When AlAsB3N3 in Pmm2 is calculated with PBE+D3(BJ), the volume is 18 Å³ per atom.
We ran r²SCAN on the zinc cadmium sulfide Zn2CdS3 in Cmc21 and found that its volume is 21 Å³ per atom.
We ran LDA on orthorhombic ZnSb in Pbca (at 8 GPa) and found that its volume is 21 Å³ per atom. Measurements on ZnSb (Pbca) at ambient pressure find a volume of 24.41 Å³/atom (diffraction).
We ran GGA-PBEsol on the cesium cadmium phosphide CsCd4P3 in R-3m and found that its volume is 25 Å³ per atom.
We ran SevenNet-l3i5 (machine-learned potential) on the Co-Pt-Ni-Al compound CoPt2NiAl4 in Pm and found that its volume is 13 Å³ per atom.
We ran GGA-PBE on rock-salt CSi in Fm-3m and found that its volume is 8 Å³ per atom. Measurements on CSi (R3m) find a volume of 10.33 Å³/atom (diffraction).
When ordered Sn0.5Ge0.5Te in Pmn21 is calculated with rVV10, the volume is 32 Å³ per atom.
When ordered In2S1.5Te1.5 in Cm (-1% biaxial strain parallel to (100)) is calculated with PBE+D3(BJ), the volume is 27 Å³ per atom.
When Hf2MoS3Te3 in Cm is calculated with rev-vdW-DF2, the volume is 24 Å³ per atom.
When the cobalt platinum nickel silicide Co2PtNiSi4 in Pm (+1% biaxial strain parallel to (010)) is calculated with GGA-PBEsol, the volume is 12 Å³ per atom.
We ran r2SCAN+D3(BJ)-ATM on rutile HfO2 and found that its volume is 13 Å³ per atom. Experiment gives HfO2 (P21/c) a volume of 11.53 Å³/atom (diffraction).
When the calcium copper germanide CaCu2Ge2 in I4/mmm is calculated with GGA-PBEsol, the volume is 17 Å³ per atom.